Computed values

DFT (r2SCAN) run on NiBe4Zn (space group F-43m) finished: theoretical band gap = 0.00 eV
DD-r2SCANH with spin-orbit coupling run on MgAl₂GeN₄ (space group I4̄2m) finished: theoretical band gap = 5.58 eV
hybrid DFT (HSE06) run on Sr2La2Cr3MoO12 (space group C2/m) finished: theoretical band gap = 1.38 eV
hybrid DFT (HSE06) run on Cu₂SiS₃ (space group Cmc2₁) finished: theoretical band gap = 2.39 eV [experimental value: Cu2SiS3 (phase not stated): band gap 2.56 eV]
DFT (r2SCAN) run on Mg₇Pt₂Au₂ (space group Imm2) finished: theoretical band gap = 0.00 eV
hybrid DFT (HSE06) run on Na3OI (space group Pm-3m) finished: theoretical band gap = 3.48 eV
r2SCAN+U run on Ti₂TaO₆ (space group C2/m) finished: theoretical band gap = 0.79 eV
hybrid DFT (HSE06) run on YAlTeO6 (space group P-31c) finished: theoretical band gap = 5.68 eV
DFT (r2SCAN) run on ZnSe₂ (space group P4̄2₁m) finished: theoretical band gap = 1.47 eV
hybrid DFT (HSE06) run on Cd₂Sn₂As₃P (space group C2) finished: theoretical band gap = 0.50 eV
DFT (r2SCAN) run on LiSnF₅ (space group C2/c) finished: theoretical band gap = 5.78 eV
r2SCAN+rVV10 run on Cs2Li3Br5 (space group C2/m) finished: theoretical band gap = 5.13 eV
DD-RSH-CAM with spin-orbit coupling run on Zn₅TeSe₄ (space group I4̄) finished: theoretical band gap = 2.78 eV
hybrid DFT (HSE06) run on KSbS₂ (space group C2/c) finished: theoretical band gap = 2.21 eV [experimental value: band gap 1.67 eV (polycrystal, 300 K, database entry flagged as not calculated)]
hybrid DFT (HSE06) run on Ba₂SeO₅ (space group Pnma) finished: theoretical band gap = 4.52 eV
GW (G0W0 from HSE06) run on SrPr2Si2S8 (space group Cc) (remark: 4f levels left out) finished: theoretical band gap = 4.70 eV